Simulation summary

r2SCAN+rVV10 predicts that Fe2CuAuP2 [P2_1/m, no. 11] has a theoretical energy band gap of 0.00 eV. r2SCAN predicts that Lu6Mo2CrFe9 [P-3m1, no. 164] has a theoretical energy band gap of 0.00 eV. r2SCAN predicts that Cr6PdGa4 [I4/mmm, no. 139] has a theoretical energy band gap of 0.00 eV. HSE06 predicts that HfGeTe3 [Pnma, no. 62] has a theoretical energy band gap of 0.55 eV. r2SCAN+rVV10 gives Cu3BO3 [C2/m, no. 12] a theoretical energy band gap of 0.89 eV. r2SCAN+rVV10 predicts that AlTaWO7 [P2_1/c, no. 14] has a theoretical energy band gap of 2.31 eV. HSE06 gives Sc4Ge4NO2F27 [Pm, no. 6] a theoretical energy band gap of 2.33 eV. r2SCAN predicts that SrCaAgF5 [Immm, no. 71] has a theoretical energy band gap of 0.05 eV. HSE06 predicts that Cs9TaAs8I6 [P4, no. 75] has a theoretical energy band gap of 2.88 eV. r2SCAN+rVV10 gives Fr2Nd2MgCdPo6 [P21/m] (remark: 4f levels left out) a theoretical energy band gap of 1.48 eV. HSE06 predicts that Mg2RhH5 [P4/nmm, no. 129] has a theoretical energy band gap of 1.29 eV. rev-vdW-DF2 gives Ge2SeS [P3m1, no. 156] a theoretical energy band gap of 0.08 eV. As measured, Ge2SeS (alloy, Pnma) has a band gap of 1.28 eV (optical absorption).